Computed values

hybrid DFT (HSE06) gives Mg2PbSnS4 (space group P2/m) an a of 6.761 Å, a unit cell dimension b of 3.905 Å, a c-axis lattice parameter of 6.910 Å, a crystallographic density D_x of 4.841 g/cm3, a mean distance to the closest neighbouring atom of 2.717 Å and a conventional unit cell angle β of 109.0 degrees. r²SCAN+D3(BJ) gives monoclinic Ti2SnPtS8 (space group P2/m) (-1% biaxial strain in the (001) plane) an a of 6.000 Å, a unit cell dimension b of 3.472 Å, a c-axis lattice parameter of 11.50 Å, a crystallographic density D_x of 4.617 g/cm3, a mean distance to the closest neighbouring atom of 2.428 Å and a shortest bond length from Sn to its first coordination sphere of 2.504 Å. DFT (r2SCAN) predicts that WFe3Si2 (space group P4/mmm) (at 6 GPa) has an a of 2.701 Å, a c-axis lattice parameter of 8.930 Å, a crystallographic density D_x of 10.39 g/cm3, a mean distance to the closest neighbouring atom of 2.369 Å, a shortest bond length from W to its first coordination sphere of 2.612 Å and a longest W–neighbour distance in the first coordination sphere of 2.701 Å. PBE+U gives triclinic Sr5Co2TaO10 (space group P1) an a of 5.484 Å, a unit cell dimension b of 5.486 Å and a c-axis lattice parameter of 9.939 Å. DFT (PBE) gives hexagonal LaCrGe3 (space group P63/mmc) an a of 6.211 Å and a c-axis lattice parameter of 5.755 Å. Experiment gives LaCrGe3 (P63/mmc) a = 6.169, c = 5.752 Å (hexagonal perovskite, 5 K, neutron powder diffraction). DFT (PBEsol) predicts that tetragonal AgCu2VSe4 (space group P-42m) has an a of 5.554 Å, a c-axis lattice parameter of 5.951 Å, a crystallographic density D_x of 5.443 g/cm3 and a mean distance to the closest neighbouring atom of 2.389 Å. r²SCAN+D3(BJ) gives monoclinic copper gallium telluride (space group Pm) an a of 4.149 Å, a unit cell dimension b of 4.120 Å, a c-axis lattice parameter of 6.082 Å, a crystallographic density D_x of 6.208 g/cm3, a mean distance to the closest neighbouring atom of 2.634 Å and a conventional unit cell angle β of 92.04 degrees. In the lab, CuGaTe2 (chalcopyrite, I-42d) shows a density of 5.99 g/cm³. DFT (r2SCAN) gives orthorhombic Li8SnGeO8 (space group Amm2) an a of 6.194 Å, a unit cell dimension b of 7.944 Å, a c-axis lattice parameter of 7.289 Å, a crystallographic density D_x of 3.471 g/cm3, a mean distance to the closest neighbouring atom of 1.881 Å and a shortest bond length from Ge to its first coordination sphere of 1.772 Å. DFT (PBEsol) predicts that rhombohedral KPrS2 (space group R-3m) (+1.6% biaxial strain in the (0001) plane) has an a of 4.189 Å, a c-axis lattice parameter of 21.47 Å, a crystallographic density D_x of 3.727 g/cm3, a mean distance to the closest neighbouring atom of 2.923 Å, a shortest bond length from S to its first coordination sphere of 2.825 Å and a longest S–neighbour distance in the first coordination sphere of 2.825 Å. Measurements on unstrained KPrS2 (α-NaFeO2 type, R-3m) find a = 4.185, c = 21.75 Å (X-ray diffraction). DFT (r2SCAN) predicts that orthorhombic ordered LaAs0.8Sb0.2 (space group Immm) has an a of 4.425 Å, a unit cell dimension b of 6.284 Å, a c-axis lattice parameter of 22.19 Å, a crystallographic density D_x of 6.007 g/cm3 and a mean distance to the closest neighbouring atom of 3.099 Å. HSE06+D3 predicts that monoclinic magnesium metagermanate (space group P21/m) (at 1 GPa) has an a of 5.517 Å, a unit cell dimension b of 2.967 Å, a c-axis lattice parameter of 7.335 Å, a crystallographic density D_x of 4.053 g/cm3, a mean distance to the closest neighbouring atom of 1.782 Å and a shortest bond length from O to its first coordination sphere of 1.714 Å. Experimentally, MgGeO3 (ilmenite, R-3) at ambient pressure has a density of 4.97 g/cm³. DFT (PBEsol) gives cubic TiMnFe4 (space group F-43m) an a of 6.589 Å, a crystallographic density D_x of 7.574 g/cm3, a mean distance to the closest neighbouring atom of 2.458 Å, a shortest bond length from Mn to its first coordination sphere of 2.731 Å and a longest Mn–neighbour distance in the first coordination sphere of 2.853 Å. hybrid DFT (HSE06) gives orthorhombic Cs2PdBi2 (space group Cmcm) an a of 7.889 Å, a unit cell dimension b of 15.28 Å, a c-axis lattice parameter of 7.041 Å, a crystallographic density D_x of 6.185 g/cm3 and a mean distance to the closest neighbouring atom of 3.142 Å. r²SCAN+rVV10 predicts that Si2C3 (space group R3m) (at 2 GPa) (remark: doubtful: the cell's symmetry or starting geometry may have kept it from a lower structure) has an a of 2.796 Å, a c-axis lattice parameter of 42.41 Å, a crystallographic density D_x of 3.199 g/cm3 and a volumetric change of -1.170 %. DFT (r2SCAN) gives Ti2CoCuAl4 (space group R-3m) an a of 4.333 Å, a c-axis lattice parameter of 20.72 Å, a crystallographic density D_x of 4.822 g/cm3, a mean distance to the closest neighbouring atom of 2.515 Å, a shortest bond length from Cu to its first coordination sphere of 2.717 Å and a longest Cu–neighbour distance in the first coordination sphere of 2.911 Å. r²SCAN+D3(BJ) predicts that monoclinic ruthenium tetroxide (space group C2/c) (+2% biaxial strain in the (001) plane) has an a of 9.327 Å, a unit cell dimension b of 4.393 Å and a crystallographic density D_x of 3.656 g/cm3. Experimentally, unstrained RuO4 (monoclinic, C2/c) has a density of 3.29 g/cm³ (298 K).